{"compound": "WRu₄", "space_group": "I4/m, tetragonal", "method": "r²SCAN+rVV10", "mean atomic volume [Å^3/atom]": 13.9}
{"compound": "Zr₄RhFe", "space_group": "I422, tetragonal", "method": "N12", "mean atomic volume [Å^3/atom]": 18.8}
{"compound": "Li₂BeSnSe₄", "space_group": "I4̄, tetragonal", "system": "under an applied pressure of 1.5 GPa", "method": "r2SCAN meta-GGA", "mean atomic volume [Å^3/atom]": 22.2}
{"compound": "Mo₇Co₆", "space_group": "R3̄m, rhombohedral", "system": "[11̄00] axis strained uniaxially by +1.5%", "method": "r2SCAN meta-GGA", "mean atomic volume [Å^3/atom]": 13.0}
{"compound": "K₂ZrTaN₆", "space_group": "I4/mmm, tetragonal", "method": "DFT (PBEsol)", "mean atomic volume [Å^3/atom]": 14.8}
{"compound": "PtPdV6Si4", "space_group": "Pm", "system": "-3% uniaxial strain along [010]", "method": "DFT (PBEsol)", "mean atomic volume [Å^3/atom]": 13.1}
{"compound": "WCo₃Al₂", "space_group": "P4/mmm, tetragonal", "method": "DFT-LDA", "mean atomic volume [Å^3/atom]": 11.4}
{"compound": "Sr₂HfPtO₆", "space_group": "Fm3̄m, cubic", "system": "under an applied pressure of 5 GPa", "method": "WC", "mean atomic volume [Å^3/atom]": 12.6}
{"compound": "ScZr₂In₃", "space_group": "Cmmm, orthorhombic", "system": "biaxially strained by -1.2% in the (010) plane", "method": "DFT (PBEsol)", "mean atomic volume [Å^3/atom]": 21.0}
{"compound": "Ba₂AcLaO₄I₂", "space_group": "Pm, monoclinic", "system": "Amm2-type order, 76% pairs of dissimilar atoms", "method": "HSE06 hybrid DFT", "mean atomic volume [Å^3/atom]": 27.3}
{"compound": "ordered Sc₂Se₁.₅Te₁.₅", "space_group": "R3̄m, rhombohedral", "method": "r²SCAN+D3(BJ)", "mean atomic volume [Å^3/atom]": 26.8}
{"compound": "ordered Hg₀.₄Cd₀.₆Te", "space_group": "R3m, rhombohedral", "system": "biaxially strained by +2% in the (112̄0) plane", "method": "HSE06 hybrid DFT", "mean atomic volume [Å^3/atom]": 36.2}
{"compound": "Ni6AlGaSi4", "space_group": "P6/mmm", "method": "r2SCAN meta-GGA", "mean atomic volume [Å^3/atom]": 12.9}
{"compound": "dipotassium ditelluride (KTe)", "space_group": "Pbam, orthorhombic", "measured": "KTe (P63/mmc): volume 42.70 Å³/atom (diffraction)", "method": "DFT (PBEsol)", "mean atomic volume [Å^3/atom]": 34.2}
{"compound": "BaAgAl₂", "space_group": "R3̄m, rhombohedral", "method": "DFT (PBEsol)", "mean atomic volume [Å^3/atom]": 26.0}
{"compound": "Ag₁₀Te₄SeS", "space_group": "C2, monoclinic", "method": "PET-OMAD-S (machine-learned potential)", "mean atomic volume [Å^3/atom]": 24.5}